Simulation summary

## ScCo2Sn in Fm-3m
LDA (VWN) results
density of electronic states g(E) within roughly 0.2 eV on either side of the Fermi level: 0.467 states/eV per atom
average electron speed at the Fermi level: 3.573 10⁵ m/s
spin polarization near the Fermi level: 56.50 %
maximum spin magnetic moment on a single atom: 0.604 μB
measured: ordered moment 0.55 μB (for Co, magnetization at 5 K)

## Ti$_{3}$Ir$_{2}$AuGa$_{2}$Al in Amm2, No. 38
SevenNet-0 (machine-learned potential) results
wavenumber of the lowest-lying optical phonon at the Brillouin zone centre (negative if imaginary): 55.12 1/cm